Experimentally, unstrained SrTiO3 (cubic perovskite, Pm-3m) has a smallest direct gap of 3.75 eV. Within HSE06, cubic SrTiO3 [Pm-3m] (+2% biaxial strain in the (001) plane, other dimensions held) is found to have a calculated Eg (direct) of 3.577 eV.

Within PBE, L10 PtPd is found to have a DOS near EF (about ±0.2 eV) of 1.806 states/eV per atom and an average Fermi velocity of 3.344 10⁵ m/s.

Within PBE, H2NbBiO6 [R-3] is found to have a ρ of 6.763 g/cc, a mean nearest-neighbour (NN) spacing of 1.574 angstrom, a cell length a of 4.782 angstrom, a unit-cell edge length c of 14.88 angstrom and a mean distance d_avg of the 3 nearest atoms from the H site of 1.446 angstrom.

Within PW91, a 2D sheet of PtSeTe (remark: doubtful) is found to have an electron affinity χ of 4.57 eV.

Within SevenNet-l3i5 (machine-learned potential), ordered Sr0.5Ca0.5RuO3 [I-42m] (+2% biaxial strain in the (001) plane) is found to have a V/N of 12.4 A^3/atom.

Within HSE06, ScAl3O6 [R3] is found to have a calculated bandgap of 7.18 eV.

Within PBEsol, defect chalcopyrite ZnGa2S4 [I-4] (+0.5% uniaxial strain along [100]) is found to have a directional harmonic mean hole mass ⟨1/mh*⟩⁻¹ of 0.437 m_e, an energy relative to the unstrained structure of 0.053 meV per atom and a uniaxial stress (+ tensile, − compressive) of 0.246 GPa.

Measurements on ZnF2 (P42/mnm) find a formation enthalpy of -764.4 kJ/mol (298 K, fluorine bomb calorimetry). Within r2SCAN, α-PbO2-type ZnF2 is found to have a heat of formation of -2.59 eV atom⁻¹.

Within revTPSS, NiSi2 [Fm-3m] (+3% biaxial strain in the (110) plane) is found to have a DOS near EF (about ±0.2 eV) of 0.327 states/eV per atom and an average Fermi velocity of 6.271 10⁵ m/s.

As measured, BaS2 (C2/c) has an optical gap of 2.7 eV (give or take 0.1, taken as an indirect gap, at room temperature, from a Tauc plot of transmittance, on a polycrystalline film). BaS2 [C2/c] (+3% biaxial strain in the (001) plane, other dimensions held) was studied in HSE06@PBE, where its calculated bandgap equals 2.72 eV.

Within LDA, MoSeTe [P-6m2] (-3% biaxial strain in the (0001) plane) is found to have a V/N of 20.5 A^3/atom.

ordered In0.5Al0.5BN2 [P3m1] was studied in MACE-MPA-0 (machine-learned potential) (remark: without LO-TO splitting), where its highest optical phonon frequency at Γ equals 1091 cm-1.

Sb2Te3 [R-3m] (+2% biaxial strain in the (0001) plane) was studied in SevenNet-0+D3(BJ) (machine-learned potential), where its energy relative to the unstrained structure equals 3.281 meV per atom and its mean in-plane normal stress in the tension-positive convention equals 0.785 GPa.

Experiment gives Pt (Fm-3m) at ambient pressure a volume of 15.08 Å³/atom (diffraction). Within r2SCAN, Pt [Fm-3m] (at 10 GPa) is found to have a V/N of 14.8 A^3/atom.

chalcopyrite AgAlSe2 [I-42d] was studied in r2SCAN (remark: without LO-TO splitting), where its highest optical phonon frequency at Γ equals 361 cm-1.

ZrSiC2 [P3m1] was studied in r2SCAN, where its calculated bandgap equals 1.13 eV.

FePtPdNi [Pmmm] (-4.5% biaxial strain in the (010) plane) was studied in PBEsol, where its DOS near EF (about ±0.2 eV) equals 0.969 states/eV per atom, its average Fermi velocity equals 2.992 10⁵ m/s, its spin polarization near the Fermi level equals -52.49 %, its largest local magnetic moment (spin contribution) equals 3.078 Bohr magnetons and its mean in-plane normal stress in the tension-positive convention equals -16.42 GPa.

Within MACE-MPA-0 (machine-learned potential), Mn3SnC [R-3m] (remark: doubtful) is found to have a VRH shear modulus G of 64.44 GPa, a polycrystalline Young's modulus (Hill) of 158.2 GPa, a maximum zone-centre phonon frequency ω_max of the modelled cell of 463.6 cm-1, a polycrystalline Poisson's ratio ν (Hill average) of 0.228, a polycrystalline longitudinal elastic wave velocity vl of 4.807 km/s and an aggregate shear-wave velocity VS of 2.855 km/s.

Within r2SCAN, Heusler MgNi2In [Fm-3m] is found to have a Fermi-level density of states of 0.590 states/eV per atom and an average Fermi velocity of 5.998 10⁵ m/s.

Within GW (G₀W₀@PBEsol), TiSiO4 [Cmmm] is found to have a calculated Eg (direct) of 2.892 eV.

Within revPBE, ordered W0.5Mo0.5Si2 [P2] (+3% biaxial strain in the (001) plane, other dimensions held) (remark: doubtful: it includes the strain energy of another functional's geometry) is found to have an energy relative to the unstrained structure of 3.979 meV per atom.

Within PET-OMat-S (machine-learned potential), Ta3B2Si [P-3m1] (+0.8% uniaxial strain along [0001]) is found to have a V/N of 13.8 A^3/atom.

As measured, Ge (Fd-3m) has a highest zone-centre phonon of 301 cm⁻¹ (diamond type, Raman scattering). diamond-cubic Ge [Fd-3m] was studied in PBEsol (remark: without LO-TO splitting), where its highest optical phonon frequency at Γ equals 286 cm-1.

In experiments on ZnCl2 (P21/c), the volume is 25.10 Å³/atom (diffraction). Within r2SCAN+rVV10, ZnCl2 [R-3m] is found to have a V/N of 21.0 A^3/atom.

Within GFN1-xTB (tight binding), In3P2As [Imm2] is found to have a V/N of 27.0 A^3/atom.

Within PET-OMAD-S (machine-learned potential), SrInBi [P6_3/mmc] is found to have a c11 of 48.66 GPa, a c12 of 51.02 GPa, a c13 of 17.18 GPa, a c33 of 41.81 GPa and a c44 of 12.54 GPa.

ordered W0.75Mo0.25Se2 [Pmm2] (-1% biaxial strain in the (010) plane) was studied in PBE+D3(BJ), where its cell length a equals 3.244 angstrom, its unit-cell parameter b equals 12.81 angstrom, its unit-cell edge length c equals 5.620 angstrom, its ρ equals 9.096 g/cc, its mean nearest-neighbour (NN) spacing equals 2.525 angstrom and its shortest bond length from Mo to its first coordination sphere equals 2.521 angstrom.

Within PBE, InBN2 [R3m] is found to have a heat of formation of 0.20 eV atom⁻¹.

PdAu3 [I4/mmm] (+0.75% uniaxial strain along [001]) was studied in PBEsol, where its DOS near EF (about ±0.2 eV) equals 0.326 states/eV per atom, its average Fermi velocity equals 9.147 10⁵ m/s, its energy relative to the unstrained structure equals 0.132 meV per atom and its uniaxial stress (+ tensile, − compressive) equals 0.357 GPa.

Within r2SCAN, CdCuAl4O8 [F-43m] is found to have a net magnetic moment μ of 0.07 Bohr magnetons per atom.

Within PBE+SOC, MgGeNP [P3m1] is found to have a calculated bandgap of 1.32 eV.

Pr7Co2Ga3 [Cm] was studied in PBE, where its heat of formation equals -0.26 eV atom⁻¹.